Simulation summary

Compound & Space group & Case & Theory & Remark & Result & observed \\
\hline
Ti$_{3}$O$_{5}$ & Cmcm & - & MACE-MPA-0 (machine-learned potential) & - & volume per atom 11.7 A^3/atom & volume = 10.77 Å³/atom (diffraction) \\
1T-TiSe$_{2}$ & - & 2D sheet, 3 layers thick & r²SCAN+D3(BJ) & - & density of states within about 0.2 eV of the Fermi energy 0.230 states/eV per atom & - \\
NiCuO4 & Imma & - & CHGNet 0.3.0 (machine-learned potential) & - & polycrystalline shear modulus in the Voigt-Reuss-Hill approximation 30.51 GPa; VRH-averaged elastic modulus E 78.62 GPa; Voigt-Reuss-Hill Poisson ratio ν$_{VRH}$ 0.288; speed of sound (longitudinal, polycrystalline) 4.737 km/s; polycrystalline shear wave velocity 2.584 km/s; θ$_{D}$ from the mean sound velocity 382.6 K & - \\
In$_{2}$CO & P3m1 & - & GGA-PBE & without LO-TO splitting & highest Γ-point phonon frequency 508 cm^-1 & - \\
ordered Cs$_{0.5}$Na$_{1.5}$O & C2/m & - & LDA & doubtful: it includes the strain energy of another functional's geometry & heat of formation -1.41 eV per atom & - \\
Bi2O2Se & I4/mmm & (101) surface, 3.7 Å film & PBE+D3(BJ) & doubtful: it includes the strain energy of another functional's geometry & surface energy per unit area 0.57 J/m² & - \\
FeRuPb$_{2}$O$_{6}$ & Fm$\bar{3}$m & - & GGA-PBE & not the ground state & volume per atom 12.6 A^3/atom & - \\
Hf2Zr2CN3 & P-3m1 & (11-20) surface, 7.9 Å film & GGA-PBEsol & - & mean nearest-neighbor separation 2.164 angstrom; distance between the top and bottom atomic planes of the slab 6.222 angstrom; shortest interatomic contact 2.071 angstrom & - \\
MnNaP (100) surface & P4/nmm & t$_{film}$ = 9.3 Å & SevenNet-0 (machine-learned potential) & - & surface energy per unit area 0.82 J/m² & - \\
ordered CdS$_{0.5}$Se$_{0.5}$ & P3m1 & neutral Cd vacancy (next to 3 S and 1 Se), 36-atom supercell, referenced to the pure elements & r²SCAN & doubtful: it includes the strain energy of another functional's geometry & ΔE$_{f}$ 4.06 eV & - \\
AuLa & Cmcm & substitutional Ag on the Au site, doped at 1 in 12, biaxially strained by -0.5% in the (001) plane & GGA-PBEsol & - & cell parameter a 3.912 angstrom; b 11.31 angstrom; unit-cell parameter c 4.798 angstrom; doped-site bond distance d$_{avg}$, averaged over the 9 nearest neighbours 3.151 angstrom; lattice volume change on a per-atom basis 0.222 % & - \\
Ta2Si & I4/mcm & neutral Si vacancy, 24-atom cell, Ta-rich & PET-MAD-S 1.6 (machine-learned potential) & - & ΔE$_{f}$ 1.31 eV & - \\